Calculated properties

We ran PBEsol on UWB₄ (Cmmm) (+2% (001) biaxial strain) (remark: doubtful) and found that its largest atomic spin magnetic moment is 0.556 Bohr magnetons.
We ran HSE06 on MnSeO4 (Cmcm) and found that its largest atomic spin magnetic moment is 4.596 Bohr magnetons. Experiment gives MnSeO4 (Cmcm) an ordered moment of 4.76 μB (α, NiSO4 type, for Mn, 5 K, neutron diffraction).
When Ir₃WO₈ (Immm) is calculated with r²SCAN, the largest atomic spin magnetic moment is 0.358 Bohr magnetons.
When chromium diboride (CrB₂) (Cmmm) (parallel spin alignment) is calculated with LDA, the largest atomic spin magnetic moment is 0.583 Bohr magnetons. As measured, CrB2 (hexagonal C32 (AlB2-type), P6/mmm) has an ordered moment of 0.5 μB (single crystal, for Cr, neutron scattering).